First-principles data

1. trigonal SnGeSi (P3̄m1), under uniaxial strain of -1.5% in the [112̄0] direction: GFN1-xTB (tight binding) atomic volume 25.8 Å³ per atom
2. Zr2Ti2NbN5 (Immm): r²SCAN cell length a 3.126 Å, b-axis lattice constant 4.441 Å, unit cell dimension c 15.63 Å, crystallographic density Dx 6.751 g/cm³, average nearest-neighbor distance ⟨dNN⟩ 2.186 Å, min. Zr–1NN distance 2.212 Å
3. tetragonal WMoO₆ (P4/mmm), at a pressure of 9 GPa: PET-OMat-S (machine-learned potential) lowest optical phonon frequency at Γ (imaginary shown as negative) -155.7 1/cm
4. cubic BaPbTi₂O₆ (Fm3̄m): LDA (remark: without LO-TO splitting) top zone-centre optical mode 789 1/cm
5. B2 cesium chloride, under biaxial strain of +1.5% in the (001) plane, other dimensions fixed: HSE calculated min. direct gap 6.503 eV; vs lab value: unstrained CsCl (Pm-3m): band gap = 8.3 eV
6. trigonal In₄GaAlP₆ (P3m1): PET-MAD-S 1.6 (machine-learned potential) formation enthalpy -0.42 eV/atom
7. rhombohedral Fe₂Co₄InAl (R3̄m): GGA-PBE cell length a 4.116 Å, unit cell dimension c 20.38 Å, crystallographic density Dx 8.149 g/cm³, average nearest-neighbor distance ⟨dNN⟩ 2.439 Å
8. hexagonal AsVSe₄ (P6̄m2): r2SCAN+rVV10 (remark: doubtful: it includes the strain energy of another functional's geometry) formation enthalpy -0.29 eV/atom
9. rhombohedral YScIn₂N₄ (R3̄m), under uniaxial strain of -4.5% in the [112̄0] direction: r²SCAN strain averaged over the two transverse directions 1.224 %
10. cubic Ba₂ZrPbO₆ (Fm3̄m), (111)-plane biaxial strain: +0.75%: GGA-PBEsol (remark: doubtful) orientationally averaged effective hole mass (harmonic average) 1.261 mₑ
11. TaVSe5 (Pm), at 1 GPa: GGA-PBEsol atomic volume 25.9 Å³ per atom
12. cubic CsO4Cl (F-43m): HSE calculated min. direct gap 7.060 eV
13. tetragonal RuNiSi₂ (P4/mmm), at a pressure of 6 GPa: r²SCAN density of states N(E) averaged over approximately EF ± 0.2 eV 0.276 states/eV per atom, mean carrier speed at the Fermi energy 5.310 10⁵ m/s
14. TaVC2 (P-6m2): PET-OMat-S (machine-learned potential) G_Hill 75.89 GPa, VRH-averaged elastic modulus E 205.3 GPa, elastic stiffness c11 313.5 GPa, elastic stiffness c12 265.6 GPa, elastic stiffness c13 87.64 GPa, elastic stiffness c33 583.1 GPa
15. Cs2SnI6 (Fm-3m), -1% uniaxial strain along [111]: WC total energy per atom referenced to zero strain 0.364 meV per atom, σ (uniaxial, tension positive) -0.295 GPa
16. Ag3BO3 (R-3c): mBJ calculated min. direct gap 1.756 eV
17. orthorhombic Co₄Pd₃Ni (Amm2): GGA-PBEsol atomic volume 12.1 Å³ per atom
18. Rb2Li3FeO4 (Ibam): r²SCAN total magnetic moment per atom 0.50 μB per atom
19. monoclinic cadmium tetraphosphide (P2₁/c): PET-MAD-S 1.6 (machine-learned potential) atomic volume 20.7 Å³ per atom; vs lab value: volume = 20.67 Å³/atom (diffraction)
20. β-Fe₂PO₅, under uniaxial strain of +0.5% in the [110] direction: r²SCAN total magnetic moment per atom 0.00 μB per atom
21. trigonal GeSiCSn (P3m1): r²SCAN atomic volume 18.5 Å³ per atom
22. WMoS₄, sheet: HSE (remark: doubtful: the step to a band edge, which was taken from another method's bands, may not hold here) ionization potential (IP) 6.08 eV
23. TaMoSe₄, sheet, +3% in-plane uniaxial strain perpendicular to the shortest lattice vector: GGA-PBE resulting in-plane strain in the transverse direction -0.650 %
24. trigonal HgZnO₂ (P3m1): HSE06+D3(BJ) calculated min. direct gap 0.393 eV